Computed values

We ran r²SCAN on HfRu3 (Pm-3m) and found that its heat of formation is -0.20 eV atom⁻¹. We ran r²SCAN+rVV10 on AuCs<sub>8</sub>In<sub>8</sub>Tl<sub>3</sub> (R-3c, No. 167) and found that its heat of formation is -0.27 eV atom⁻¹. Experimentally, MoS2 (P63/mmc) has a formation enthalpy of -275.7 kJ/mol, or -0.9524 eV/atom (298 K). We ran r²SCAN+D4 on 1T'''-MoS2 (P31m) and found that its heat of formation is -0.80 eV atom⁻¹. When MgPdCu (P4mm) is calculated with r²SCAN, the heat of formation is -0.46 eV atom⁻¹. We ran r²SCAN on Mo2SiO6 (P21) and found that its heat of formation is -2.38 eV atom⁻¹. When Al<sub>3</sub>O<sub>6</sub>Sb (P2<sub>1</sub>/m, No. 11) is calculated with r²SCAN+rVV10, the heat of formation is -2.82 eV atom⁻¹. When AlHfBO5 (P212121) is calculated with r²SCAN, the heat of formation is -3.13 eV atom⁻¹. When Ir3TaO8 (Immm) is calculated with r²SCAN, the heat of formation is -1.49 eV atom⁻¹. We ran HSE on BeMgTe<sub>2</sub> (I-42d, No. 122) and found that its heat of formation is -0.73 eV atom⁻¹. We ran r²SCAN+rVV10 on AsAuCu<sub>2</sub>S<sub>4</sub> (I-42m, No. 121) and found that its heat of formation is -0.15 eV atom⁻¹. We ran r²SCAN on BIn<sub>2</sub>Ir<sub>6</sub> (Fm-3m, No. 225) and found that its heat of formation is -0.15 eV atom⁻¹. When P3N5 (phase not stated) is measured, the formation enthalpy is -70.4 kcal/mol (from red P). We ran r²SCAN on α-P3N5 (C2/c) and found that its heat of formation is -0.42 eV atom⁻¹. When BaFeKO<sub>4</sub>Zn (P-1, No. 2) is calculated with r²SCAN, the heat of formation is -1.98 eV atom⁻¹. We ran r²SCAN+U on Fe<sub>3</sub>GaK<sub>4</sub>O<sub>8</sub> (P-4, No. 81) and found that its heat of formation is -1.87 eV atom⁻¹. When MgGeAs2 (P212121) is calculated with r²SCAN+rVV10, the heat of formation is -0.27 eV atom⁻¹. When Ti4AlC3 (P63/mmc) is calculated with r²SCAN, the heat of formation is -0.91 eV atom⁻¹. We ran r²SCAN+rVV10 on BiGeS<sub>4</sub> (P-3, No. 147) and found that its heat of formation is -0.30 eV atom⁻¹. We ran HSEsol on perovskite barium zirconium sulfide (Pnma, No. 62) and found that its heat of formation is -2.08 eV atom⁻¹. When Na<sub>4</sub>O<sub>4</sub>Ru (I4/m, No. 87) is calculated with r²SCAN, the heat of formation is -1.44 eV atom⁻¹. We ran r²SCAN+U on CoIrO3 (R3c) and found that its heat of formation is -1.01 eV atom⁻¹. When FeAlRh2O6 (Cm) is calculated with r²SCAN+U, the heat of formation is -1.70 eV atom⁻¹. When OTeZn<sub>2</sub> (P1, No. 1) is calculated with r²SCAN+rVV10, the heat of formation is -0.95 eV atom⁻¹. We ran r²SCAN on Fe2IrPt2 (I4/mmm) and found that its heat of formation is -0.25 eV atom⁻¹. We ran r²SCAN on Ca<sub>2</sub>O<sub>6</sub>PdZr (R-3, No. 148) and found that its heat of formation is -2.60 eV atom⁻¹. When AgGa<sub>3</sub>Y<sub>4</sub> (C2/m, No. 12) is calculated with r²SCAN, the heat of formation is -0.63 eV atom⁻¹. When BiIrSe<sub>5</sub>Y (Pm, No. 6) is calculated with r²SCAN+rVV10, the heat of formation is -0.92 eV atom⁻¹. When ScAlZrSe5 (C2/m) is calculated with r²SCAN+rVV10, the heat of formation is -1.49 eV atom⁻¹. When ErHOSe (Pnma, No. 62) is calculated with r²SCAN+rVV10, the heat of formation is -2.21 eV atom⁻¹. When Mn<sub>2</sub>Ni (Immm, No. 71) is calculated with r²SCAN, the heat of formation is -0.20 eV atom⁻¹. When Ga<sub>3</sub>SbTe<sub>3</sub> (R3m, No. 160) is calculated with r²SCAN+rVV10, the heat of formation is -0.32 eV atom⁻¹. We ran r²SCAN+rVV10 on CCu<sub>2</sub>Te<sub>3</sub> (P-3m1, No. 164) and found that its heat of formation is 0.01 eV atom⁻¹. We ran r²SCAN on AlRhZrO5 (P21/c) and found that its heat of formation is -2.66 eV atom⁻¹.